When 3C-SiC is calculated with Boltzmann equation in r2SCAN, the coherence fraction κC/(κP + κC) at 300 K from r2SCAN BTE calculations is 1.00 %, the r2SCAN Boltzmann-transport lattice thermal conductivity anisotropy (highest/lowest direction) at 300 K is 1.00, the lattice contribution to the thermal conductivity along the least conducting axis at 300 K, calculated by solving the BTE with the r²SCAN functional is 491.53 W/mK, the average relative linewidth ⟨Γ/ω⟩ at 300 K from the r2SCAN phonon Boltzmann equation is 0.10 % and the r2SCAN direction-averaged lattice thermal conductivity κL at 300 K is 491.53 W/mK. Measurements on it find a thermal conductivity of 490 W/(m K) (β (3C), single crystal, 300 K).
We ran Eliashberg theory (on r2SCAN's linear response, with PBEsol's spin-orbit correction) on C14 MgIr₂ and found that its electronic heat capacity coefficient calculated with r2SCAN, after any correction for spin-orbit interaction is 8.11 mJ/(mol K²), its anisotropic Eliashberg Tc with the r2SCAN functional (incl. SOC correction, if any) is 2.8 K, its electron-phonon interaction constant λ is 0.61, its superconducting transition temperature from isotropic Eliashberg theory is 2.2 K, its r2SCAN Fermi-surface spread of the superconducting gap Δk, including any spin-orbit correction is 36 % and its London magnetic penetration depth of the defect-free crystal (r2SCAN plus any SOC correction) is 68 nm.
We ran HSEsol on Sr₂Ti₃O₈ in Cmm2 and found that its calculated E_gap is 3.13 eV.
We ran r2SCAN+rVV10, from the optical spectrum on Ca3Ni2Sn7 in Cmmm (wavelength: 2000, thickness: 10) and found that its free-carrier plasma frequency ωp is 4.46 eV.
We ran strained cells' stresses (r2SCAN+rVV10) on AlSiS in R-3m (temperature: 900, bands: hse06, carriers: electrons, doping: 19) and found that its P-wave modulus (AMSET input) is 79 GPa.
We ran r2SCAN on wurtzite ZnO in P63mc and found that its crystal density is 5.72 g/cm^3, its decomposition energy (negative if stable) is -971 meV per atom and its cohesive energy (E_coh) is 3.79 eV per atom. Measurements on it find a density of 5.606 g/cm³ (bulk) and a cohesive energy of 3.78 eV per atom (heats of formation).
When ZnInAlTe4 in P2/m is calculated with HSE06, with r2SCAN's spin-orbit correction, the calculated band gap energy Eg of the photodiode material is 0.97 eV.
We ran r2SCAN on KAlTe₂ in I4/mcm and found that its r2SCAN Boltzmann-transport lattice thermal conductivity κl along the best-conducting direction at 300 K is 3.84 W/mK.
When the (100) surface of Ba₂CaIrO₆ in Fm3̄m is calculated with r2SCAN (remark: may be polar), the γ_surf is 1.15 J m⁻².
When Ga₂Ge₂S₅ in Pna2₁ is calculated with a search for other structures (r2SCAN, from learned potentials' guesses), the energy of the lowest competing structure found in a search relative to this crystal is 9 meV per atom.
We ran r2SCAN, with independent particles on Hf₂ZrC₂ in C2/m and found that its 248 nm k value of the film is 1.64 and its n (film, λ = 248 nm) is 2.31.
When the (110) surface of LiAgGa2Te4 in I-4 is calculated with r2SCAN, the γ_surf is 0.31 J m⁻².
When PdSeO4 in C2/c is calculated with the Bethe-Salpeter equation (on r2SCAN's bands, from G0W0's gap), the calculated lowest dipole-allowed excitonic transition energy (using the G_0W_0 gap) is 3.15 eV.
When Ti₃GeO₈ in P2/m is calculated with HSE06, the high-frequency relative permittivity is 5.41, the lowest zone-center optical phonon frequency is 77 1/cm and the top of the phonon spectrum at Γ with the LO–TO correction applied is 841 1/cm.
We ran HSE06 on cristobalite-type BPO₄ in I4̄ and found that its net magnetic moment μ is 0.00 Bohr magnetons per atom.
When BaTe₃O₇ in P2₁/c is calculated with HSE06, the calculated direct band gap is 4.45 eV.
When Fe₅GaAl₂ in P4/mmm is calculated with r2SCAN, the net magnetic moment μ is 1.52 Bohr magnetons per atom.
We ran r2SCAN+rVV10 on chalcopyrite TlAgSe2 in I-42d and found that its mean atomic volume is 28.7 Å³/atom. As measured, TlAgSe2 (P-31m) has a volume of 28.01 Å³/atom (diffraction).
When BiAsO4 in I41/a is calculated with r2SCAN, the high-frequency dielectric constant ε∞ (r2SCAN) is 4.98.
When the (110) surface of Zr₃O₃N₂ in Cmcm is calculated with r2SCAN, the ionization potential (IP) is 5.55 eV.
We ran r2SCAN+rVV10 on Sn(OH)Br in C2/m and found that its calculated direct band gap is 2.39 eV.
We ran r2SCAN, harmonic on rutile SnO2 in P42/mnm and found that its ω_max (r2SCAN) is 764 1/cm, its ω_min at cell-doubling q-points (r2SCAN, negative if imaginary) is 83 1/cm, its upper-to-lower edge frequency ratio of the lowest phonon band gap (r2SCAN, 1 if no gap) is 1.2 and its r2SCAN harmonic volumetric specific heat at 298 K is 2.528 MJ/(m³·K).
When GaSiP in R3m is calculated with r2SCAN, the r2SCAN Boltzmann-transport lattice thermal conductivity κl along the best-conducting direction at 300 K is 61.96 W/mK.
We ran r2SCAN on Sr₂Au₃Bi in Pmmn (without spin polarization) and found that its mean atomic volume is 27.6 Å³/atom.